Simulation summary

Q: What does LDA (VWN) give for trigonal Ir<sub>3</sub>Si<sub>2</sub> [#164] ((0001) plane strained biaxially by +1%)?
A: The near-Fermi-level density of states (DOS, window half-width ≈ 0.2 eV) is 0.208 states/eV per atom.

Task: estimate the rSCAN result for CuAg [Pmma] (remark: doubtful).
Answer: average Fermi velocity 10.07 10⁵ m/s

Q: What does SOGGA give for tetragonal CuPt<sub>8</sub> [#139]?
A: The E<sub>f</sub> is -0.04 eV/atom.

Task: estimate the hybrid DFT (HSE06) result for cubic CoMoTaTi [#216].
Answer: near-Fermi-level density of states (DOS, window half-width ≈ 0.2 eV) 0.302 states/eV per atom, average Fermi velocity 3.233 10⁵ m/s, VRH shear modulus G 109.7 GPa, Hill Young's modulus E<sub>H</sub> 281.4 GPa, C<sub>11</sub> 423.0 GPa and C<sub>12</sub> 112.7 GPa

Q: What does hybrid DFT (HSE06) give for GeSi5 [P2/c]?
A: The unit-cell parameter a is 5.476 angstrom, the unit-cell edge length b is 5.475 angstrom, the unit-cell edge length c is 8.657 angstrom, the theoretical density is 2.874 g/cm³, the avg. NN distance r<sub>NN</sub> is 2.363 angstrom and the ∠(a, c) of the conventional cell is 108.4 deg.

Task: estimate the hybrid DFT (HSE06) result for monoclinic BiGeLiSe<sub>3</sub> [#8].
Answer: theoretical band gap 0.69 eV

Task: estimate the hybrid DFT (HSE06) result for Sc3GaAl4N8 [Cm] (-1% biaxial strain in the (010) plane).
Answer: V/N 11.7 Å3/atom

Task: estimate the BEEF-vdW result for rhombohedral Al<sub>2</sub>Ga<sub>2</sub>N<sub>7</sub>Sc<sub>3</sub> [#160].
Answer: hole effective mass (harmonic mean over directions) 0.596 m_e

Q: What does r2SCAN+rVV10 give for orthorhombic C<sub>2</sub>N<sub>2</sub>S [#64]?
A: The theoretical direct gap E<sub>g</sub>,dir is 4.035 eV.

Task: estimate the DFT (r2SCAN) result for monoclinic Br<sub>4</sub>Cl<sub>2</sub>CsLiTe [#5].
Answer: electron band mass 1.73 m_e

Q: What does DFT-PBEsol give for tetragonal BFe<sub>2</sub> [#140] ((001) plane strained biaxially by +2.4%)?
A: The near-Fermi-level density of states (DOS, window half-width ≈ 0.2 eV) is 0.838 states/eV per atom, the degree of spin polarisation around E<sub>F</sub> is -10.26 %, the highest spin magnetic moment among all atomic sites is 1.795 μB, the magnetocrystalline anisotropy energy (MAE, easy axis positive) is -0.006 meV atom⁻¹, the K<sub>u</sub> is -0.111 MJ/m³ and the orbital moment m<sub>orb</sub> of the most strongly magnetic element is 0.042 μB.
Experiment gives unstrained BFe2 (I4/mcm) a magnetic anisotropy constant of 0.43 MJ/m³ (magnitude only). Experiment gives unstrained BFe2 (tetragonal CuAl2-type, I4/mcm) an ordered moment of 1.9 μB (for Fe).

Task: estimate the PET-OMat-S (machine-learned potential) result for monoclinic Mo<sub>6</sub>W [#12].
Answer: VRH shear modulus G 115.9 GPa, Hill Young's modulus E<sub>H</sub> 301.7 GPa, isotropic Poisson ratio (VRH) 0.302, polycrystalline longitudinal sound velocity 5.993 km/s, polycrystalline shear wave velocity 3.192 km/s and elastic-constant Debye temperature T<sub>D</sub> 422.8 K